tetragonal intermetallic Au4Ag4Cd (space group I4/mmm)
functional: OFR2
mean density of states in a window of roughly ±0.2 eV centred on E_F: 0.279 states/eV per atom

monoclinic magnesium tin cadmium telluride (Mg2SnCdTe4) (space group C2/m)
functional: DFT-LDA
volume per atom: 27 A^3/atom

orthorhombic intermetallic Sn2LaPt (space group Cmcm)
functional: hybrid DFT (HSE06)
formation enthalpy: -0.9 eV atom⁻¹

rhombohedral scandium indium sulfide (ScIn3S6) (space group R-3), +0.5% (10-10) biaxial strain
functional: DFT (r2SCAN)
remark: doubtful
m_h* (harmonic average over directions): 0.931 m0

Ti4CrMoCo2 (space group P4/mmm)
functional: AM05
net magnetic moment μ: 0.1 μ_B/atom

tetragonal iron aluminum boride (FeAl2B2) (space group P4/mbm)
functional: MGGAC
mean density of states in a window of roughly ±0.2 eV centred on E_F: 0.297 states/eV per atom
spin polarisation of the electronic states near the Fermi level: 32.35 %
highest spin magnetic moment among all atomic sites: 0.455 μ_B

CoPt3 (space group P4/mmm)
functional: OFR2
net magnetic moment μ: 0.7 μ_B/atom
measured: Co0.25Pt0.75 (Pm-3m): saturation moment per atom = 0.7 μB

hexagonal hafnium niobium aluminum carbide (HfNb2AlC2) (space group P6_3/mmc)
functional: PBEsol+DMFT
highest long-lived on-site d-electron moment in the paramagnetic (PM) phase: 0.024 μ_B
largest unscreened (instantaneous) d-shell local moment: 1.687 μ_B
m*/m_band: 1.064

ordered PbSe0.5Te0.5, sheet, same cell size and shape as Sn2SeTe
functional: DFT-LDA
remark: doubtful
ionization potential (IP): 4.3 eV

orthorhombic perovskite barium titanium oxide
functional: GW (G₀W₀@PBE)
calculated electronic band gap: 3.9 eV
measured: BaTiO3 (perovskite, P4mm): band gap = 3.22 eV

HfZrN2O (space group I4mm)
functional: LDA+U
remark: doubtful
effective mass of electrons: 0.31 m0

tetragonal intermetallic Ag5Au2 (space group I4/mmm), +1% (100) biaxial strain
functional: DFT-LDA
remark: doubtful: the k-mesh, or the interpolation on it, may be too coarse
mean density of states in a window of roughly ±0.2 eV centred on E_F: 0.236 states/eV per atom

Sr2MnBr6 (space group R-3)
functional: DFT-LDA
net magnetic moment μ: 0.6 μ_B/atom

trigonal cobalt gallium selenide (Co2Ga2Se5) (space group P-3m1), under 3 GPa pressure
functional: DFT-LDA
net magnetic moment μ: 0.1 μ_B/atom

trigonal Ba3As2S8 (space group P-3m1), +0.75% (0001) biaxial strain
functional: DFT (PBEsol)
volume per atom: 26 A^3/atom

trigonal InGa2TeSe2 (space group P3m1), -1% (0001) biaxial strain
functional: HSE06+D3
volume per atom: 28 A^3/atom

tetragonal potassium copper carbide (KCuC2) (space group P4/mmm)
functional: DFT (r2SCAN)
m_h* (harmonic average over directions): 1.026 m0
median energy of optical excitations: 4.332 eV

tetragonal manganese silver indium telluride (MnAgIn2Te4) (space group I-42m), +3% (001) biaxial strain
functional: DFT (r2SCAN)
net magnetic moment μ: 0.5 μ_B/atom

cubic Cs2NaNF6 (space group Fm-3m), under 6 GPa pressure
functional: hybrid DFT (HSE06)
effective mass of electrons: 1.39 m0

hexagonal tin telluride (Sn2Te) (space group P6_3/mmc)
functional: DFT (PBEsol)
compression modulus: 49 GPa

Ir5Ni3 (space group I-4m2)
functional: PBEsol+DMFT
highest long-lived on-site d-electron moment in the paramagnetic (PM) phase: 0.179 μ_B
largest unscreened (instantaneous) d-shell local moment: 1.071 μ_B
m*/m_band: 1.237

rhombohedral Ta4Si3P (space group R-3m)
functional: r²SCAN+SOC
remark: doubtful: it includes the strain energy of another functional's geometry
formation enthalpy: -0.2 eV atom⁻¹

In2Si2O7 (space group C2/m)
functional: DFT (r2SCAN)
effective mass of electrons: 0.38 m0

SnCd4Se2Te3 (space group R3m)
functional: DFT (PBEsol)
ρ: 7.141 g/cc
average nearest-neighbor distance: 2.919 Å
lattice parameter along the a axis: 4.175 Å
lattice parameter c: 51.24 Å
mean bond length between the Cd site and its 6 nearest neighbours: 2.930 Å